Task: estimate the r2SCAN+rVV10 result for Sr2ZnO2Cl2 (I4/mmm).
Answer: average volume per atom 17.7 Å³/atom

Task: estimate the r2SCAN meta-GGA result for AlTlF4 (C2/c, monoclinic).
Answer: average volume per atom 13.6 Å³/atom
As measured, AlTlF4 (P4/mmm) has a volume of 14.36 Å³/atom (diffraction).

Q: What does DFT (PBE) give for GaFe2 (I4/mcm, tetragonal)?
A: The average volume per atom is 13.1 Å³/atom.

Task: estimate the DFT (PBE) result for Gd7Na2C4F7 (R-3m, rhombohedral).
Answer: average volume per atom 16.4 Å³/atom

Task: estimate the r2SCAN+rVV10 result for LiOCN (R3m).
Answer: average volume per atom 10.5 Å³/atom

Task: estimate the r2SCAN+U result for MnCaO3 (R-3, rhombohedral).
Answer: average volume per atom 11.5 Å³/atom

Q: What does r2SCAN meta-GGA give for Te2Br (Pmmn, orthorhombic)?
A: The average volume per atom is 39.7 Å³/atom.
When Te2Br (Pnma) is measured, the volume is 31.98 Å³/atom (diffraction).

Q: What does r2SCAN meta-GGA give for NiRb2As2 (Cmcm, orthorhombic)?
A: The average volume per atom is 29.0 Å³/atom.